Calculated properties

compound, symmetry, case, functional, remark, result, observed
GeSi2O6, C2, +2% [001] uniaxial strain, DFT (PBEsol), -, calculated band gap 4.67 eV, -
SrCl2, Pnnm, same cell size and shape as CaCl2, DFT (PBEsol), without LO-TO splitting, highest optical phonon frequency at Γ 255 cm-1, -
Pd2GeSi, P21/m, -, DFT (PBEsol), -, electronic density of states near the Fermi level (within about 0.2 eV) 0.287 states/eV per atom, -
Fe3PtNi8, Pmmm, -, MACE-MPA-0 (machine-learned potential), -, compression modulus 215 GPa, -
HfSiC2, P3m1, -, rev-vdW-DF2, -, calculated band gap 1.11 eV, -
Ti4Ru5Ni, P4/mmm, -, DFT (PBEsol), -, ΔEf -0.51 eV atom⁻¹, -
Al3B3As4P2, Amm2, -, HSE06@PBE, -, calculated minimum vertical band gap 1.070 eV, -
HfSi3O8, Cmmm, -, DFT (PBEsol), -, electron effective mass m* 0.75 m₀, -
Nb2O5, P2/m, -, MACE-MPA-0 (machine-learned potential), doubtful, E − E(Pmm2) -44.30 meV/atom, -
Zr2HfNb2N5, R3m, -, PET-OMAD-S (machine-learned potential), -, elastic stiffness constant C44 196.1 GPa, -
YScO3, P63/mmc, -0.8% [1-100] uniaxial strain, DFT (PBE), -, strain averaged over the two transverse directions 0.272 %, -
NaAgIn2S4, C2/m, -, HSE06@PBE, -, calculated minimum vertical band gap 2.030 eV, -
Bi2Sb2P3I3, Cm, +0.5% biaxial strain in the (001) plane, PBE+D3(BJ), -, electronic density of states near the Fermi level (within about 0.2 eV) 0.338 states/eV per atom; E(ε) − E(0) 0.274 meV/atom; mean in-plane normal stress in the tension-positive convention 0.229 GPa, -
L10 FePd, -, under 10 GPa, DFT (PBEsol), -, electronic density of states near the Fermi level (within about 0.2 eV) 0.578 states/eV per atom; average band velocity magnitude at EF 4.881 10⁵ m/s; spin polarization ratio near the Fermi energy -56.01 %; max. atomic spin moment ms 2.808 Bohr magnetons, "FePd (P4/mmm) at ambient pressure: ordered moment = 3.01 μB (for Fe, extrapolated from room temperature to 0 K, by neutron diffraction)"
Sn2GeSi2, Imm2, +1.2% [100] uniaxial strain, DFT (PBEsol), -, calculated band gap 0.00 eV, -
CdBe3Te4, P-43m, -, DFT (PBEsol), -, "Hill-averaged Poisson ratio 0.280; speed of sound (longitudinal, polycrystalline) 4.128 km s⁻¹; aggregate shear-wave velocity VS 2.281 km s⁻¹; θD^el 258.9 K", -
Sb2STe2, -, "2D form, under an in-plane biaxial strain of +2.4%", PBE0@PBE, -, electron affinity 4.10 eV, -
GaTe, -, 2D form, hybrid DFT (HSE06), -, electron affinity 3.47 eV, -
ZrGeO4, P-4m2, -, DFT (r2SCAN), -, frequency of the lowest Γ-point optical mode (negative values denote imaginary frequencies) -59.01 cm-1, -
Pb2GaTaN4, P4mm, -, GLLB-SC, -, calculated band gap 1.43 eV, -
Al3AsSb2, P3m1, -, DFT (PBE), -, electron effective mass m* 0.10 m₀, -
CuIn2Sn2, I4/mmm, -, PET-OMAD-S (machine-learned potential), -, frequency of the lowest Γ-point optical mode (negative values denote imaginary frequencies) 18.23 cm-1, -
KBiPb2O6, I-42m, -, DFT (r2SCAN), doubtful, hole effective mass (harmonic mean over directions) 2.541 m₀, -
TiTaN2, P-6m2, -, DFT (LDA), -, atomic volume 9.7 Å³/atom, -